Computed values

Within WC, rhodium metal is found to have a volume per atom of 14 Å³/atom. When it is measured, the volume is 13.75 Å³/atom (diffraction).
Within PBE, PdPtP (P-62m, hexagonal) is found to have a volume per atom of 15 Å³/atom.